Simulation summary

Al2Au2Se3Te (#5) by r2SCAN → ρ_calc 6.556 g/cm^3, mean NN distance 2.464 Å, cell length a 12.64 Å, cell parameter along the b axis 6.030 Å, unit-cell parameter c 6.093 Å, β angle of the conventional unit cell 117.6 deg
Al2Te3 (Imm2) by AFQMC → E_coh per atom 3.432 eV atom⁻¹ [lab value: Al2Te3 (phase not stated): cohesive energy = 3.36 eV per atom (heats of formation)]
GeSi5C5Sn (P3m1) by BLYP → average volume per atom 13 Å³ per atom
HgZn2O3 (#166) by HSE06 → average volume per atom 12 Å³ per atom
zirconium germanate (#141), (001) in-plane biaxial strain of -1% by PET-MAD-S 1.6 (machine-learned potential) → directionally averaged lattice thermal conductivity κL at 300 K 16.06 W/m-K, 300 K lattice thermal conductivity (LTC) transverse to the c axis 14.76 W/m-K, lattice contribution to the c-axis thermal conductivity at 300 K 18.68 W/m-K, direction-averaged lattice contribution to the thermal conductivity at 300 K with every element isotopically pure 16.37 W/m-K
Be2LiNaP2 (#164) by PBEsol (remark: without LO-TO splitting) → highest-frequency Γ mode without LO–TO splitting 673 1/cm
Mg3Cu4Al (P4/mmm), on the lattice of Mg3Rh4Al by optB86b-vdW → near-Fermi-level density of states (DOS, window half-width ≈ 0.2 eV) 0.267 states/eV per atom
WVSe3Te (#156) by r2SCAN+D3(BJ) → ρ_calc 7.667 g/cm^3, mean NN distance 2.540 Å, cell length a 3.368 Å, unit-cell parameter c 13.21 Å, mean V-site bond distance (CN = 6) 2.572 Å
CsCl-type ZrCo by r2SCAN (remark: not the ground state) → ρ_calc 7.542 g/cm^3, mean NN distance 2.779 Å, cell length a 3.209 Å, mean Zr-site bond distance (CN = 8) 2.779 Å [lab value: density = 7.7 g/cm³, a = 3.181 Å (diffraction)]
FeLaF6 (#225), (110) in-plane biaxial strain of -0.8% by HSE06 → ρ_calc 3.328 g/cm^3, mean NN distance 1.978 Å, minimum first-shell distance around Fe 1.923 Å, longest Fe bond length in the first coordination shell 1.936 Å, out-of-plane strain ε⊥ for the (110) orientation 0.789 %
Si2N2O (Cmc21), +1.5% biaxial strain in the (001) plane by PBEsol → energy relative to the unstrained structure 5.555 meV/atom, ⟨σ∥⟩ (tension positive) 5.236 GPa
Mg4STe2Se (Pm) by r2SCAN → maximum phonon frequency at Γ (simulation cell) 328.3 1/cm, mixing energy relative to Mg4STe3 and Mg4SSe3 in the Amm2 structure 17.82 meV/atom